DFT results

Within HSE06, ZrW2O8 (space group P21/m) is found to have a calculated E_g^dir of 3.85 eV. As measured, ZrW2O8 (P213) has a band gap of 4.0 eV.
Within HSE06, Sn(SO4)2 (space group Pc) is found to have a calculated E_g^dir of 4.71 eV, a D_calc of 3.44 g cm⁻³ and an E_compound − E_competing phases of 8 meV per atom.
Zn2TeSe (space group I-42d) was studied in HSE06, where its calculated E_g^dir equals 2.13 eV, its calculated E_g (with SOC) equals 1.93 eV, its D_calc equals 5.40 g cm⁻³ and its E_compound − E_competing phases equals 15 meV per atom. In the lab, ZnSe0.5Te0.5 (alloy, F-43m) shows a band gap of 2.12 eV.
ScO(NO3) (space group I4/m) was studied in HSE06, where its calculated E_g^dir equals 4.98 eV.
Be2AuAlTe4 (space group I-42m) was studied in HSE06+D3, where its calculated E_g^dir equals 2.53 eV, its calculated E_g (with SOC) equals 1.69 eV, its D_calc equals 6.31 g cm⁻³ and its E_compound − E_competing phases equals 47 meV per atom.
Within HSE06, Mg2TiO4 (space group P2/c) is found to have a calculated E_g^dir of 4.96 eV.
Zn5In4As4Te5 (space group Imm2) was studied in HSE06, where its calculated E_g^dir equals 1.32 eV.
SrY4Si3O13 (space group P63) was studied in HSE06, where its calculated E_g^dir equals 6.49 eV and its calculated E_g (with SOC) equals 6.49 eV.
KInO2 (space group P63/mmc) was studied in HSE06, where its calculated E_g^dir equals 3.81 eV and its calculated E_g (with SOC) equals 3.72 eV.
Within HSE06, SrBiO2Cl (space group Cmcm) is found to have a calculated E_g^dir of 4.65 eV. When it is measured, the band gap is 3.5 eV (powder).
Within HSE06, Nb2Mo3O14 (space group Imm2) is found to have a calculated E_g^dir of 2.98 eV and a calculated E_g (with SOC) of 2.53 eV.
Within HSE06, CdBe2Se3 (space group Fdd2) is found to have a calculated E_g^dir of 3.38 eV and a calculated E_g (with SOC) of 3.27 eV.
trirutile-type MgTa2O6 was studied in PBE0, where its calculated E_g^dir equals 5.26 eV, its D_calc equals 7.82 g cm⁻³ and its E_compound − E_competing phases equals -37 meV per atom. In experiments on it, the band gap is 4.28 eV (absorption edge in optical transmission).
Hf2ZrTi2Os5Ir5Al5 (space group C2) was studied in HSE06, where its calculated E_g^dir equals 1.13 eV and its calculated E_g (with SOC) equals 0.90 eV.
CeAg2O3 (space group C2/m) was studied in HSE06, where its calculated E_g^dir equals 3.08 eV and its calculated E_g (with SOC) equals 2.92 eV.
Within r2SCAN, InSe (space group R-3m) is found to have a calculated E_g^dir of 1.32 eV. When InSe (rhombohedral, R3m) is measured, the smallest direct gap is 1.35 eV.